Q: What does DFT (r2SCAN) give for CsMnH$_3$ in P6$_3$/mmc?
A: The volume is 18.2 Å³/atom.

Q: What does r²SCAN+rVV10 give for Er$_5$Hg$_2$Te$_2$ in Cmce?
A: The volume is 26.6 Å³/atom.

Q: What does DFT (r2SCAN) give for HfAl$_4$C$_4$ in P$\bar{3}$m1?
A: The volume is 11.7 Å³/atom.

Q: What does hybrid DFT (HSE06) give for HfSnO$_3$ in R$\bar{3}$c (NM calculation)?
A: The volume is 13.7 Å³/atom.

Q: What does DFT (r2SCAN) give for ordered Sn$_{0.5}$Ge$_{0.5}$Te in R3m?
A: The volume is 30.5 Å³/atom.

Q: What does rev-vdW-DF2 give for Po$_3$Te$_2$ in R$\bar{3}$m?
A: The volume is 35.0 Å³/atom.

Q: What does DFT (r2SCAN) give for Cs$_4$PrDy$_2$BiSeS$_7$ in R3m?
A: The volume is 30.6 Å³/atom.

Task: estimate the rev-vdW-DF2 result for Cs$_4$Ba$_3$Bi(CO$_3$)$_4$SeF$_3$ in P$\bar{6}$m2.
Answer: volume 20.0 Å³/atom

Q: What does DFT (r2SCAN) give for Ag$_3$SeS$_2$ in I$\bar{4}$m2?
A: The volume is 23.5 Å³/atom.

Q: What does DFT (r2SCAN) give for ZnAl$_3$SiN$_5$ in P1?
A: The volume is 10.3 Å³/atom.

Task: estimate the r²SCAN+rVV10 result for ZrI$_2$ in P6$_3$/mmc.
Answer: volume 30.8 Å³/atom
Measurements on ZrI2 (P21/m) find a volume of 31.61 Å³/atom (diffraction).

Q: What does DFT (r2SCAN) give for Ag$_3$Au$_3$Ge$_4$Si$_6$P$_{12}$ in R3m?
A: The volume is 18.9 Å³/atom.

Task: estimate the hybrid DFT (HSE06) result for Na$_{16}$In$_4$SiTe$_{12}$ in I23.
Answer: volume 30.4 Å³/atom

Task: estimate the DFT (r2SCAN) result for Zn2Ge5N8 in Cmc21.
Answer: volume 11.7 Å³/atom

Task: estimate the DFT (r2SCAN) result for weberite Pb$_2$Sb$_2$O$_7$ in Ima2.
Answer: volume 14.1 Å³/atom
Measurements on Pb2Sb2O7 (Ima2) find a volume of 13.93 Å³/atom (diffraction).

Task: estimate the DFT (r2SCAN) result for Ac$_2$O$_3$ in P$\bar{3}$m1.
Answer: volume 18.4 Å³/atom
Experiment gives Ac2O3 (P-3m1) a volume of 18.16 Å³/atom (diffraction).